Calculations on ScOsSi (scandium osmium silicide) [P-62m] with PBE yield a volume of 15.5 Å³/atom.
Calculations on ZnSn2Cl6 (zinc tin chloride) [P21/c] with r2SCAN+rVV10 yield a volume of 24.3 Å³/atom.
Experimentally, MgIn2S4 (Fd-3m) has a volume of 21.80 Å³/atom (diffraction). Calculations on MgIn2S4 [Fd-3m] with r2SCAN yield a volume of 22.5 Å³/atom.
Calculations on Cs2Al4O7 (cesium aluminum oxide) [C2] with r2SCAN yield a volume of 15.8 Å³/atom.
With HSEsol, we obtain for Ba3SiTeS4 [Pnma] a volume of 30.3 Å³/atom.
Calculations on MgZr6I12 (magnesium zirconium iodide) [R-3] with r2SCAN+D3 yield a volume of 33.0 Å³/atom.
Measurements on LiGaO2 (Pna21) find a volume of 10.75 Å³/atom (diffraction). With HSE06, we obtain for alpha-lithium metagallate a volume of 8.8 Å³/atom.
Calculations on LiRh6Si4 (lithium rhodium silicide) [P-6m2] with r2SCAN yield a volume of 14.0 Å³/atom.
When Rb2SnI6 (Fm-3m) is measured, the volume is 43.36 Å³/atom (diffraction). Calculations on cubic rubidium hexaiodostannate(IV) with r2SCAN+rVV10 yield a volume of 42.3 Å³/atom.
With r2SCAN+rVV10, we obtain for Rb2CrI4 (rubidium chromium iodide) [P21/c] a volume of 41.9 Å³/atom.
With r2SCAN+rVV10, we obtain for Na2LiBe3As3 (sodium lithium beryllium arsenide) [P3m1] a volume of 17.5 Å³/atom.
In experiments on SnNi2Sc (Fm-3m), the volume is 15.10 Å³/atom (diffraction). Calculations on full-Heusler SnNi2Sc with PBE yield a volume of 15.4 Å³/atom.
Calculations on manganese(II) hydride [P41212] with r2SCAN yield a volume of 9.9 Å³/atom.
Calculations on intermetallic TiFeCo2Al2 [P3m1] with PBE yield a volume of 12.0 Å³/atom.
With r2SCAN+rVV10, we obtain for ScNa3I2Br4 [P21/c] a volume of 30.2 Å³/atom.
With r2SCAN, we obtain for AlPS [Pnma] a volume of 22.4 Å³/atom.
With r2SCAN, we obtain for SrYbHf2O6 (strontium ytterbium hafnium oxide) [Pmc21] a volume of 13.2 Å³/atom.
In experiments on TlCl (Pm-3m), the volume is 29.68 Å³/atom (diffraction). With r2SCAN+rVV10, we obtain for thallium monochloride [P63/mmc] a volume of 39.7 Å³/atom.
With r2SCAN, we obtain for RbTa(BO3)2 [R-3] a volume of 13.2 Å³/atom.
With r2SCAN+rVV10, we obtain for Cd2AuInSe4 [I-4] a volume of 27.8 Å³/atom.
Calculations on RhSbSe [P213] with r2SCAN+rVV10 yield a volume of 19.9 Å³/atom.
Calculations on trimagnesium dibismuthide [Pn-3m] (non-spin-polarized) with r2SCAN+rVV10 yield a volume of 30.6 Å³/atom.
Calculations on intermetallic TaMnFe [Imma] with r2SCAN yield a volume of 13.6 Å³/atom.
With r2SCAN, we obtain for Mg2TiPt3 [P4/mmm] a volume of 15.5 Å³/atom.
With r2SCAN+rVV10, we obtain for Lu2HO2F [P42mc] a volume of 11.8 Å³/atom.
With r2SCAN, we obtain for intermetallic RhAl2 [P4/mmm] a volume of 16.7 Å³/atom.
With PBE, we obtain for CoSbAs [Fdd2] a volume of 17.9 Å³/atom.
Calculations on LaRh(BO3)2 [R-3] with r2SCAN+rVV10 yield a volume of 11.2 Å³/atom.
With r2SCAN, we obtain for inverse spinel CuFe2O4 [Imma] a volume of 10.7 Å³/atom.
Calculations on Na2HgC2O6 [R-3] with HSE06 yield a volume of 12.1 Å³/atom.
With r2SCAN+U, we obtain for Ag2MnPdF6 (silver manganese palladium fluoride) [P21/c] a volume of 13.7 Å³/atom.
Calculations on La3PtAu2As3 [P3m1] with r2SCAN yield a volume of 26.2 Å³/atom.